Computed values

| Crystal | Space group | Case | lab value | Theory | Remark | Result |
|---|---|---|---|---|---|---|
| YBa₂Cu₃O₇ | Pmmm | - | a = 3.819, b = 3.883, c = 11.669 Å (295 K, on the paper's own axes) | DFT-r2SCAN | - | lattice constant a 3.813 Å; lattice constant b 3.883 Å; lattice constant c 11.63 Å |
| cobalt aluminide | - | (100)-oriented slab, ~8 Å thick, indexed on the ordered crystal's axes, outermost Al replaced by Si | - | DFT-PBE | - | mean distance to the nearest neighbour 2.403 Å; height between the outermost atoms 6.464 Å; distance from a replaced site to the nearest atom of the rest of the film 2.387 Å |
| HfTa₂NbC₄ | Cmmm | Zr_Ta center, 25% Zr-doped | - | DFT-PBE | - | lattice constant a 6.431 Å; lattice constant b 9.087 Å; lattice constant c 3.210 Å; mean distance from the doped site to its 6 nearest neighbours 2.312 Å; change in volume per atom 1.863 % |
| ZrSnSSe₃ | Cm | 2D slab, number of layers: 1 | - | PET-MAD-S 1.6+D3(BJ) (machine-learned potential) | - | energy of formation -1.0 eV per atom |
| Na₃WN₃ | Cc | - | formation enthalpy -358.7 kJ/mol (high-temperature calorimetry) | optB88-vdW | doubtful: it includes the strain energy of another functional's geometry | energy of formation -0.7 eV per atom |
| Y3InN4 | Pmmm | - | - | HSE06@PBE | - | calculated band gap 2.0 eV |
| ordered Sn₀.₅Ge₀.₅Sb₂Te₄ | Cm | - | - | GLLB-SC | - | calculated band gap 0.2 eV |
| zinc-blende gallium nitride | - | (1 1 0)-oriented surface, 6.4 Å thick film | - | DFT (LDA) | doubtful: it includes the strain energy of another functional's geometry | surface energy 2.2 J/m² |
| TaW | - | (010)-oriented slab, thickness ≈ 9 Å, indexed as {110} in the underlying cubic cell, Nb substituted for the outermost Ta | - | rSCAN | - | density of states within about 0.2 eV of the Fermi level 0.753 states/eV per atom |
| rock-salt zinc oxide | Fm-3m | (0 0 1)-oriented surface, 14.9 Å thick film | - | DFT-PBEsol | - | mean distance to the nearest neighbour 2.126 Å; distance between the film's outermost nuclei 12.86 Å; shortest distance between two atoms 2.105 Å |
| M'-type lutetium tantalate | - | (0 1 0)-oriented surface, 10.8 Å thick film | - | DFT-PBE | - | ionization potential 7.5 eV |
| Pb₆SeS₅ | C2/m | - | - | DFT-PBE | - | energy of formation -0.5 eV per atom |
| Zr4Ti4N5 | P-4m2 | - | - | PET-MAD-S 1.6 (machine-learned potential) | - | energy of formation -1.5 eV per atom |
| WMo₂S₆ | Cm | 2D slab, 2L | - | DFT-PBE | doubtful | electron affinity 4.2 eV |
| ordered MoS₀.₇₅SeTe₀.₂₅ | P3m1 | - | - | rev-vdW-DF2 | - | lattice constant a 3.279 Å; lattice constant c 25.80 Å |
| V₂CO₂ | I-4m2 | 2D slab, number of layers: 1 | - | PBE+D3(BJ) | - | cleavage energy 0.5 J/m² |